Computed values

crystal	symmetry	experimental value	method	remark	result
B20 PtAl	P213	formation enthalpy = -47.95 kcal/mol (298 K)	r²SCAN+rVV10	-	ΔHf -1.09 eV atom⁻¹
CeB₆	Pm3̄m	-	PBE	in its own antiferromagnetic order	net magnetization 0.00 μB/atom
Heusler Co₂FeGe	-	a = 5.738 Å (298 K)	optB88-vdW	-	lattice parameter a 5.728 angstrom
antifluorite Na₂Se	-	-	HSE06	-	calculated lowest direct bandgap 2.98 eV
calomel (HgCl)	-	-	BLYP	the highest of several in any direction	LO(Γ) frequency 279 cm^-1
Li2PbGeS4	I-42m	-	revPBE+D3	-	cell volume per atom 19.9 Å^3/atom
Mn₂Mo₃O₈	P6₃mc	a = 5.797 Å (Zn2Mo3O8 type, hexagonal)	LDA	-	lattice parameter a 5.717 angstrom; length of lattice vector c 9.857 angstrom
LaOs₂	P6₃/mmc	LaOs2 (Fd-3m): volume = 19.29 Å³/atom (diffraction)	AM05	-	cell volume per atom 18.6 Å^3/atom